First-principles data

r²SCAN+D3(BJ) run on SrNb2V2O11 in Cm finished: computed widest gap near the Fermi level = 2.758 eV, computed gap between filled and empty levels = 2.758 eV; vs experiment: band gap 2.01 eV (powder, UV-vis diffuse reflectance)